Task: estimate the HSE06+D3 result for a two-dimensional structure of Sb2SSe2 (2L, θ = 180°, Se atop S).
Answer: a-axis length 3.955 angstrom, average nearest-neighbour interatomic distance 2.786 angstrom, vertical height h between the lowest and highest atoms 16.29 angstrom and centre-to-centre interlayer spacing 9.669 angstrom

Q: What does GGA-PBEsol give for CoNi3Se4 (P-43m)?
A: The a-axis length is 5.213 angstrom, the crystal density is 6.458 g/cm^3, the average nearest-neighbour interatomic distance is 2.290 angstrom and the average distance d_avg from Se to the 4 nearest atoms is 2.296 angstrom.

Task: estimate the r²SCAN result for BaAu2Ga2 (P4/nmm).
Answer: a-axis length 4.662 angstrom, unit cell dimension c 10.49 angstrom, crystal density 9.768 g/cm^3, average nearest-neighbour interatomic distance 2.828 angstrom and average distance d_avg from Ga to the 4 nearest atoms 2.664 angstrom

Q: What does r²SCAN give for Ba2PtCuSb2 (P-6m2)?
A: The a-axis length is 4.570 angstrom, the unit cell dimension c is 9.836 angstrom, the crystal density is 7.252 g/cm^3, the average nearest-neighbour interatomic distance is 2.954 angstrom and the average distance d_avg from Sb to the 3 nearest atoms is 2.638 angstrom.

Task: estimate the HSE06+D3 result for a two-dimensional structure of nickel dioxide (2L, parallel, top-layer O over bottom-layer Ni).
Answer: a-axis length 2.760 angstrom, average nearest-neighbour interatomic distance 1.846 angstrom, vertical height h between the lowest and highest atoms 6.483 angstrom and centre-to-centre interlayer spacing 4.615 angstrom

Task: estimate the r²SCAN result for MoTe2F (R-3m).
Answer: a-axis length 3.583 angstrom, unit cell dimension c 25.03 angstrom, crystal density 6.627 g/cm^3, average nearest-neighbour interatomic distance 2.466 angstrom and ⟨dNN⟩ for Te 2.374 angstrom

When RuSb (Pnma) is measured, a = 5.961, b = 3.702, c = 6.58 Å (diffraction, on the paper's own axes).
Task: estimate the r²SCAN result for RuSb (Pnma).
Answer: a-axis length 5.876 angstrom, b-axis lattice constant 3.821 angstrom, unit cell dimension c 6.593 angstrom, crystal density 10.00 g/cm^3, average nearest-neighbour interatomic distance 2.620 angstrom and average distance d_avg from Sb to the 6 nearest atoms 2.676 angstrom

Q: What does GGA-PBEsol give for VFePt2 (P4/mmm) (remark: doubtful)?
A: The a-axis length is 3.780 angstrom, the unit cell dimension c is 3.786 angstrom, the crystal density is 15.25 g/cm^3, the average nearest-neighbour interatomic distance is 2.673 angstrom and the average distance d_avg from Pt to the 12 nearest atoms is 2.674 angstrom.